First-principles data

Co3GeSi2 (Cmmm), ε_biax = +2% in the (010) plane / DFT-LDA / net magnetic moment μ: 0.20 μB/atom
KLaHf2O6 (I-42m), ε_[001] = +1.5%, uniaxial / HSE06@PBE / calculated minimum direct band gap: 6.081 eV
NbMoAs2 (P-6m2) / r²SCAN / calculated E_gap: 0.00 eV
HgZn2SeTe2 (P3m1), ε_biax = +1.5% in the (10-10) plane / r²SCAN / cell volume per atom: 29.3 A^3/atom
GeO2 (R32) / HSE / calculated minimum direct band gap: 5.056 eV; vs measured: GeO2 (rutile, P42/mnm): band gap 4.68 eV
HfZr2O6 (I4/mmm), at p = 6 GPa / PET-OMAD-S (machine-learned potential) / cell volume per atom: 10.5 A^3/atom
KLiTaNbO6 (C2), at the lattice parameters of LiAgTaNbO6 / optB88-vdW (remark: doubtful) / electron effective mass m*: 3.59 m_e
RuTiSn (P6_3/mmc) / GGA-PBE / D(E) averaged from about 0.2 eV below to about 0.2 eV above E_F: 0.677 states/eV per atom
Cr23B2C4 (Imm2) / GGA-PBE / cell volume per atom: 10.2 A^3/atom
Lu4IrAuAg2 (R-3m) / PET-OMAD-S (machine-learned potential) / ΔE_f: -0.65 eV/atom
Pt3Ta2Se8 (Pbam), -1% biaxial strain in the (001) plane / GGA-PBEsol / elastic strain energy: 1.086 meV per atom / avg. in-plane stress (+ = tension): -0.617 GPa
ScBa2TaO6 (Pmm2) / HSE / calculated E_gap: 2.66 eV; vs measured: ScBa2TaO6 (Fm-3m): band gap 4.66 eV (powder, diffuse reflectance)
MgO / PBEsol+U / highest Gamma-point phonon wavenumber of the calculated cell: 551.2 cm⁻¹
AuAlSSe (P3m1) / DFT-LDA / cell volume per atom: 22.5 A^3/atom
Cu2CN2 (I4/mmm), -1.5% biaxial strain in the (100) plane / vdW-DF-cx (remark: without LO-TO splitting) / ω_max(Γ): 1954 cm⁻¹
SnSSe (C2/m), ε_[010] = -0.75%, uniaxial / DFT-LDA / calculated minimum direct band gap: 0.916 eV
CoCu (C2/m) / GGA-PBE / lattice parameter a: 9.079 Å / cell parameter along the b axis: 2.519 Å / unit-cell parameter c: 4.423 Å / calculated density: 8.873 g/cm^3 / average nearest-neighbor distance: 2.443 Å / conventional unit cell angle β: 115.0 °
KTlI2 (P-3m1) / r²SCAN / lowest ω_opt(Γ) (< 0 if imaginary): 38.14 cm⁻¹
CaMgF4 (P4/mmm) / GGA-PBEsol / lattice parameter a: 3.656 Å / unit-cell parameter c: 5.245 Å / calculated density: 3.326 g/cm^3 / average nearest-neighbor distance: 2.217 Å
wurtzite GaAs, ε_[0001] = -0.75%, uniaxial / bond-order (force field) / lowest ω_opt(Γ) (< 0 if imaginary): 93.53 cm⁻¹
ScGaSi2O7 (C2) / HSE / calculated E_gap: 5.85 eV
ordered RuGe0.25Si0.75 (R3) / rSCAN (remark: doubtful: the gap is so narrow that the bands may be inverted) / m_h* (harmonic average over directions): 1.411 m_e
1T-TiSe2 (P-3m1) / DFT-LDA / D(E) averaged from about 0.2 eV below to about 0.2 eV above E_F: 0.322 states/eV per atom / average Fermi velocity: 4.530 10⁵ m/s
ordered In0.5Ga0.5S (R3m) / PBE+D3(BJ) / ΔE_f: -0.62 eV/atom
Ta4AlC3 MAX phase / r²SCAN+SOC / D(E) averaged from about 0.4 eV below to about 0.4 eV above E_F: 0.294 states/eV per atom
ordered NbAs0.5P0.5 (Pc), ε_[001] = -0.75%, uniaxial / MACE-MPA-0 (machine-learned potential) / elastic strain energy: 0.657 meV per atom / longitudinal stress in uniaxial tension (+) or compression (−): -1.692 GPa
InGaN2 (P3m1) / r²SCAN / cell volume per atom: 13.5 A^3/atom
In2Ga3Al3N8 (Pm) / GGA-PBEsol / calculated minimum direct band gap: 1.096 eV
Cs2SiF6 (Fm-3m), at p = 5 GPa / GGA-PBEsol / lattice parameter a: 8.362 Å / calculated density: 4.634 g/cm^3 / average nearest-neighbor distance: 1.989 Å
SiGe (P3m1) / SevenNet-l3i5 (machine-learned potential) / bulk modulus B_0: 79 GPa
GeF2 (P4_2/mnm) / rev-vdW-DF2 / calculated density: 3.866 g/cm^3 / average nearest-neighbor distance: 2.217 Å / lattice parameter a: 5.168 Å / unit-cell parameter c: 3.559 Å / smallest separation between any germanium atom and another atom: 2.217 Å; vs measured: GeF2 (orthorhombic, P212121): density 3.64 g/cm³ (298 K)
Heusler MnCo2Ga / GGA-PBE / calculated density: 8.626 g/cm^3 / average nearest-neighbor distance: 2.475 Å / lattice parameter a: 5.716 Å / mean Ga-site bond distance (CN = 8): 2.475 Å; vs measured: a = 5.764 Å (X-ray diffraction)